Computed values

With r²SCAN+rVV10, we obtain for tetragonal Al4GaAs5 in I-4m2, no. 119 a hole mass (harmonic mean over directions) of 0.238 m_e.
Calculations on trigonal CaH2S2 in P-3m1, no. 164 with rVV10 yield a bulk modulus of 21 GPa.
Calculations on orthorhombic Ni3Tl2Se4 in Fmmm, no. 69 with DFT (r2SCAN) yield a volume of 22.6 Å³ per atom.
Calculations on cubic NiLuLiGe in F-43m, no. 216 with DFT (r2SCAN) yield a hole mass (harmonic mean over directions) of 0.268 m_e, a shear modulus (Hill average) of 60.95 GPa, a Young's modulus (Hill average) of 153.4 GPa, an elastic constant C11 of 174.0 GPa and an elastic constant C12 of 71.86 GPa.
Calculations on A15 AuTa3 in Pm-3n, no. 223 (-1% biaxial strain in the (111) plane) with EAM (force field) yield a volume of 18.8 Å³ per atom. When unstrained AuTa3 (Pm-3n) is measured, the volume is 17.78 Å³/atom (diffraction).
Calculations on orthorhombic AlMn3B4 in Pmmm, no. 47 (+1% biaxial strain in the (001) plane) with DFT-PBEsol yield a magnetic moment of 0.27 μB per atom.
With DFT (r2SCAN), we obtain for HfTi4W5 in P4/mmm a density of states within about 0.2 eV of the Fermi level of 1.506 states/eV per atom, a shear modulus (Hill average) of 38.40 GPa, a Young's modulus (Hill average) of 108.0 GPa, an elastic constant C11 of 228.7 GPa, an elastic constant C12 of 157.2 GPa and an elastic constant C13 of 182.3 GPa.
Calculations on tetragonal Pd5Pt4 in I4/mmm, no. 139 (at 6 GPa) with DFT (r2SCAN) yield a change in volume of -2.557 %.
With DFT (r2SCAN), we obtain for FeZn13 in C2/m (-1.2% biaxial strain in the (001) plane) a lattice constant a of 10.48 Å, a lattice constant b of 7.395 Å, a lattice constant c of 5.044 Å, a density of 7.833 g/cm³, a mean distance to the nearest neighbour of 2.531 Å and a shortest distance from Zn to its first shell of neighbours of 2.522 Å. When FeZn13 (C2/m) is measured, a = 13.424, b = 7.608, c = 5.061 Å (on the paper's own axes). When unstrained FeZn13 (monoclinic, C2/m) is measured, the density is 7.18 g/cm³.
With DFT-PBEsol, we obtain for tetragonal Ni2ZrSi2 in I4/mmm, no. 139 (-1% biaxial strain in the (001) plane) a volume of 13.3 Å³ per atom. As measured, unstrained Ni2ZrSi2 (I4/mmm) has a volume of 13.61 Å³/atom (diffraction).
Calculations on tetragonal InMg2Rh3 in P4/mmm, no. 123 with SevenNet-0 (machine-learned potential) (remark: without LO-TO splitting) yield a highest zone-center phonon of 306 cm⁻¹.
Calculations on monoclinic Ga2MgSe2S2 in C2, no. 5 with MACE-MPA-0+D3(BJ) (machine-learned potential) yield a lowest optical phonon at the zone centre (negative if imaginary) of 85.81 cm⁻¹.